How well do first-principles methods describe Ni5As2 (P63cm)?

Formation energy: calculated: r2SCAN meta-GGA -0.215 eV/atom | lab: -251.1 kJ/mol, or -0.37178 eV/atom (formation enthalpy, single crystal, 298.15 K)
Volume: calculated: r2SCAN meta-GGA 11.67 Å³/atom | lab: 12.02 Å³/atom (diffraction); 11.98 Å³/atom (diffraction)